Calculated properties

| compound | space group | case | method | remark | volume per atom [Å^3/atom] | observed |
|---|---|---|---|---|---|---|
| cubic CsSnCl3 | Pm-3m | - | optB88-vdW | - | 35.2 | volume = 33.35 Å³/atom (diffraction) |
| YAlO3 | R-3c | - | vdW-DF-cx | - | 10.2 | YAlO3 (P63/mmc): volume = 12.34 Å³/atom (diffraction) |
| In4P3N | P-43m | -1.6% equibiaxial strain in (001) | GFN1-xTB (tight binding) | - | 23.9 | - |
| Sc3Ga2N5 | I4/mmm | +2.4% equibiaxial strain in (001) | PET-OMat-S+D3(BJ) (machine-learned potential) | - | 11.0 | - |
| HfZrTi2O8 | Pmmm | - | GGA-PBE | - | 11.9 | - |
| AuSb2 | Fm-3m | - | BLYP | - | 29.2 | volume = 24.57 Å³/atom (diffraction) |
| Ga3AlAs4 | P3m1 | -1.5% uniaxial deformation along [0001] | MACE-MPA-0+D3(BJ) (machine-learned potential) | - | 22.8 | - |
| cubic KCdF3 | Pm-3m | - | GGA-PBEsol | - | 16.9 | KCdF3 (Pnma): volume = 16.13 Å³/atom (diffraction) |
| antifluorite Li2Te | Fm-3m | - | MS2 | - | 22.7 | volume = 22.93 Å³/atom (diffraction) |
| Mg2SSe | P-4m2 | +3.6% equibiaxial strain in (001) | r²SCAN | - | 24.7 | - |
| NiRu | Pmm2 | - | DFT-LDA | - | 11.7 | - |
| InCuOTe | Pmm2 | - | GGA-PBEsol | - | 20.4 | - |
| FeCoMn2 | F-43m | - | r²SCAN | doubtful | 13.0 | - |
| Ni2GeSi | Pmn21 | -2% uniaxial deformation along [100] | GGA-PBE | - | 12.9 | - |
| SnPbGe2 | Pmn21 | - | GGA-PBE | - | 31.9 | - |
| ZnO | P4/nmm | - | PBE+D3(BJ) | - | 13.4 | ZnO (P63mc): volume = 11.90 Å³/atom (293 K, diffraction) |